A15 Nb3Al (Pm-3n): calculated and measured properties

Band gap: calculated: DFT-PBE 0.00 eV; DFT (LDA) 0.00 eV; r²SCAN+SOC 0.00 eV; r²SCAN+rVV10 0.00 eV; RPBE 0.00 eV; DFT-PBEsol 0.00 eV; WC 0.00 eV; DFT-r2SCAN 0.00 eV; MS0 0.00 eV; DFT-HSE06 0.00 eV; PBEsol+DMFT 0.00 eV; rSCAN 0.00 eV; TASK 0.00 eV; r²SCAN+D3(BJ)-ATM 0.00 eV | expt.: 0 eV (a metal, no gap)
Formation energy: calculated: DFT (LDA) -0.178 eV/atom; PBE0 -0.256 eV/atom; MACE-MPA-0 (machine-learned potential) -0.208 eV/atom; OFR2 -0.207 eV/atom; PET-MAD (a learned potential that was trained on r²SCAN), at its own relaxed structure and not DFT's -0.23 eV/atom; RPA, on the r²SCAN structure -0.19 eV/atom; MS2 -0.19 eV/atom; DFT-PBEsol -0.184 eV/atom; rSCAN -0.225 eV/atom; SG4 -0.187 eV/atom; DFT-r2SCAN -0.225 eV/atom; revPBE -0.186 eV/atom; PET-OMat-S (machine-learned potential) -0.178 eV/atom; DFT-HSE06 -0.238 eV/atom | expt.: -77 kJ/mol, or -0.2 eV/atom (formation enthalpy, powder, 298 K, Knudsen effusion vapour pressure)
Longitudinal speed of sound: calculated: revTPSS 5.51 km/s; MS2 5.41 km/s; rVV10 5.41 km/s; r²SCAN+D3 5.47 km/s; r²SCAN+rVV10 5.43 km/s; PBE+D3 5.52 km/s; revPBE+D3 5.65 km/s; DFT-r2SCAN 5.37 km/s; AM05 5.46 km/s; r²SCAN+D4 5.41 km/s; DFT (LDA) 5.51 km/s; PET-OMat-S (machine-learned potential) 5.054 km/s; PET-OMAD-S (machine-learned potential) 5.16 km/s | expt.: 5.76 km/s (polycrystal, 300 K)
Lattice constant a: calculated: DFT-PBEsol 5.14 Å; AM05 5.138 Å; DFT-PBE 5.194 Å; revPBE 5.219 Å; vdW-DF-cx 5.152 Å; r²SCANh 5.17 Å; PBE0 5.157 Å; r²SCAN+D4 5.174 Å; DFT (LDA) 5.106 Å; DFT-HSE06 5.16 Å; revTPSS 5.158 Å; OFR2 5.167 Å; rVV10 5.225 Å; DFT-r2SCAN 5.18 Å | expt.: 5.187 Å (Cr3Si type, as cast); 5.197 Å; 5.184 Å (Cr3Si type)
Debye temperature: calculated: revPBE+D3 321 K; r²SCAN+rVV10 271 K; AM05 280 K; rVV10 278 K; PBE+D3 295 K; revTPSS 287 K; HSEsol 227 K; HSE06+D3 279 K; DFT-r2SCAN 262 K; r²SCAN+D3 280 K; PET-OMAD-S (machine-learned potential) 318.7 K; DFT (LDA) 280 K; r²SCAN+D4 268 K; DFT-HSE06 213 K | expt.: 290 K; 283 K (A15); 272 K (calorimetric, low-temperature specific heat); 280 K (calorimetric)
Bulk modulus: calculated: PET-OMat-S (machine-learned potential) 143.7 GPa; DFT-r2SCAN 168 GPa; PET-OMAD-S (machine-learned potential) 138.8 GPa; r²SCAN+rVV10 171 GPa; DFT-PBE 161 GPa; DFT (LDA) 182 GPa | expt.: 177 GPa (powder)
Density: calculated: DFT-r2SCAN 7.29 g/cm³; DFT-PBEsol 7.474 g/cm³; DFT-PBE 7.24 g/cm³; DFT (LDA) 7.62 g/cm³; r²SCAN+rVV10 7.34 g/cm³ | expt.: 7.29 g/cm³; 7.2 g/cm³